DFT results

Ra3Pr4O9 in R3, #146; PBEsol; volume 19.5 Å^3/atom
cubic perovskite SrGeO3; r²SCAN; volume 11.0 Å^3/atom; vs measured: SrGeO3 (C2/c): volume 15.91 Å³/atom (293 K, diffraction)
Th3NbSn2Ge3 in P6_3/mcm, #193; r²SCAN; volume 24.4 Å^3/atom
ZrSnF6 in Fm-3m, #225; r2SCAN+rVV10; volume 21.3 Å^3/atom; vs measured: ZrSnF6 (P2/c): volume 13.83 Å³/atom (295 K, diffraction)
RbF2 in I4/mmm, #139; HSE06; volume 22.5 Å^3/atom
TlInS2 in Cm, #8; r2SCANh; volume 28.3 Å^3/atom; vs measured: TlInS2 (P63/mmc): volume 23.43 Å³/atom (diffraction)
TlAg3S2 in R-3m, #166; HSE06; volume 30.9 Å^3/atom; vs measured: TlAg3S2 (Pbcn): volume 21.01 Å³/atom (diffraction)
Os2B3 in P6_3/mmc, #194; r²SCAN; volume 9.6 Å^3/atom
Fe3NiP4 in Pm; r²SCAN; volume 11.5 Å^3/atom
CsCu3ZrS4 in C222_1, #20; r2SCAN+rVV10; volume 21.5 Å^3/atom
NaLu2AuO4 in P-3m1, #164; r²SCAN; volume 14.3 Å^3/atom
Ca2PdN2 in Immm, #71; HSEsol; volume 14.1 Å^3/atom
YRhTe in Pnma, #62; PBE; volume 21.6 Å^3/atom
SmLuO3 in Pnma, #62; PBE; volume 14.3 Å^3/atom
Li11P2S9Cl3 in P1, #1; r2SCAN+rVV10; volume 18.8 Å^3/atom
RbCdF3 in Pm-3m, #221; r2SCAN+rVV10; volume 16.9 Å^3/atom